Calculated properties

| Formula | Space group | Case | Functional | Remark | Result | measured |
|---|---|---|---|---|---|---|
| orthorhombic Al2PAs | Pmn21 | - | PET-OMat-S (machine-learned potential) | - | K0 74 GPa | - |
| ScNbS2Se2 | P3m1 | neutral S-on-Se antisite (next to 3 Sc), 24-atom cell | PBE+D3(BJ) | - | average displacement of first-nearest-neighbor atoms away from the defect site -0.044 Å; maximum host-atom displacement 0.066 Å | - |
| (010) monoclinic TaAsO surface | P21/c | 11.3 Å thick | r²SCAN | - | average nearest-neighbor distance 2.165 Å; extent of the slab's atomic coordinates along the surface normal 10.06 Å; minimum distance between any two atoms 1.858 Å | - |
| Mg3CdS4 | R3m | In substituting for Cd, under -1.5% of biaxial strain in the (111) plane, 1 in 4 | HSE06 | - | calculated widest DOS gap near the Fermi level EF 2.807 eV; calculated energy gap between occupied and unoccupied states 0.245 eV; maximum local spin moment 0.302 μB | - |
| monoclinic ZrSiO4 | C2 | - | GGA-PBE | - | volume per atom 23.7 Å3/atom | ZrSiO4 (I41/amd): volume 10.91 Å³/atom (diffraction) |
| (001) alpha-Al surface | - | 16.1 Å thick | GGA-PBE | - | surface formation energy 0.94 J/m² | Al (Fm-3m): mean surface energy 1.14 J/m² (at 23-32% of melting temperature, possibly oxidized surface, void annealing) |
| triclinic Pt3PdSe4S4 | P-1 | - | LDA | - | volume per atom 19.8 Å3/atom | - |
| (11-20) rhombohedral Pb2PF surface | R-3m | 6.2 Å thick | GGA-PBE | - | density of electronic states g(E) within roughly 0.2 eV on either side of the Fermi level 0.287 states/eV per atom | - |
| SnGe7 | Cm | - | GGA-PBEsol | - | calculated energy gap between occupied and unoccupied states 0.000 eV | - |
| tetragonal GaIn3Te4 | I-42m | Fe(Ga) center, substituted fraction x = 1/4 | r²SCAN | - | a-axis lattice constant 8.557 Å; cell length c 6.991 Å; average bond length at the dopant site (4 nearest neighbors) 2.630 Å; relative change in volume per atom -0.651 % | - |
| monoclinic Ti2ZrHfSi3Ge | Pm | - | r²SCAN | - | volume per atom 16.4 Å3/atom | - |
| (100) tetragonal In4CuAg surface | I422 | 10.2 Å thick | PET-OMAD-S (machine-learned potential) | - | surface formation energy 0.67 J/m² | - |
| orthorhombic Pd3Ti2 | Cmcm | Ag(Pd) center (next to 4 Pd and 8 Ti), Ag doping level: 16.7% | r²SCAN | - | a-axis lattice constant 14.42 Å; unit-cell parameter b 4.698 Å; cell length c 4.649 Å; average bond length at the dopant site (12 nearest neighbors) 2.871 Å; relative change in volume per atom 1.903 % | - |
| monoclinic ZrHfSe4 | P21/m | free-standing 2D crystal, N = 2 layers | PBE+D3(BJ) | - | E_vac − E_VBM 5.45 eV | - |
| trigonal Zn6SeS2Te3 | P31m | - | Stillinger-Weber (force field) | - | volume per atom 24.7 Å3/atom | - |
| CaCoAuAl9 | P-6m2 | Si substituting for Al (10-fold site), 1 in 18 | GGA-PBE | - | density of electronic states g(E) within roughly 0.4 eV on either side of the Fermi level 0.382 states/eV per atom | - |
| rhombohedral InLu2SbO6 | R3 | - | GGA-PBEsol | - | electron effective mass m* 1.49 m_0 | - |
| orthorhombic MoHfSi | Pnma | - | GGA-PBEsol | - | density of electronic states g(E) within roughly 0.4 eV on either side of the Fermi level 0.434 states/eV per atom | - |
| Si2GeN4 | P21/m | (010) surface, 7.5 Å film | PBE+D3 | doubtful: it includes the strain energy of another functional's geometry | surface formation energy 2.61 J/m² | - |
| monoclinic PtSnS4 | C2/m | free-standing 2D crystal, 1 layer thick | HSE06 | - | electron affinity (EA) 4.61 eV | - |
| rutile WO2 | P42/mnm | (100) surface, 10.0 Å film | r²SCAN | - | surface formation energy 1.80 J/m² | - |
| orthorhombic Al2YSc3N6 | Pmm2 | O(N) center (site 3 of 6), O doping level: 16.7% | LAK | - | calculated widest DOS gap near the Fermi level EF 1.265 eV; calculated energy gap between occupied and unoccupied states 0.000 eV | - |
| rhombohedral Si5GeN8 | R-3m | - | GGA-PBE | - | frequency of the highest optical mode at Γ in the computed cell 908.0 cm^-1; ΔH_mix relative to Ge3N4 (Fd-3m) and Si3N4 (Fd-3m) 38.64 meV atom⁻¹ | - |
| rhombohedral HfSiC2 | R3m | Si(Hf)⁰ center, 28-atom simulation cell | HSE06@PBE | - | calculated widest DOS gap near the Fermi level EF 2.139 eV; calculated energy gap between occupied and unoccupied states 2.139 eV | - |
| pyrochlore Ta2Cd2O7 | - | Bi(Cd) center, substituted fraction x = 1/8 | GGA-PBE | doubtful: it includes the strain energy of another functional's geometry | substitutional energy 0.72 eV | - |
| Ta4Nb4C7P | Imm2 | - | GGA-PBE | - | enthalpy of formation -0.25 eV per atom | - |
| rhombohedral Nb2LiNaO6 | R3 | Hg(Li) center, substituted fraction x = 1/4 | GGA-PBE | - | a-axis lattice constant 5.511 Å; cell length c 14.04 Å; average bond length at the dopant site (6 nearest neighbors) 2.635 Å; relative change in volume per atom 4.242 % | - |
| TaMoS2Se2 | P-6m2 | Te substituting for Se, 1 in 8 | r²SCAN | doubtful | density of electronic states g(E) within roughly 0.4 eV on either side of the Fermi level 0.390 states/eV per atom | - |
| trigonal Hf2S3Se | P3m1 | P(S) center (site 1 of 3), substituted fraction x = 1/12 | r²SCAN+rVV10 | doubtful | cell spin magnetic moment 0.221 μB; maximum local spin moment 0.041 μB | - |
| monoclinic CdCaCl4 | C2/m | free-standing 2D crystal, N = 2 layers | PBE+D3(BJ) | - | E_vac − E_VBM 8.02 eV | - |
| cubic GaIn3As4 | P-43m | V(In)⁰ center, relative to the pure elements, supercell of 32 atoms | GGA-PBE | - | E_f 3.21 eV | - |
| (11-20) trigonal PbSiC2 surface | P3m1 | 3.4 Å thick | LDA | - | calculated Eg^dir 0.734 eV | - |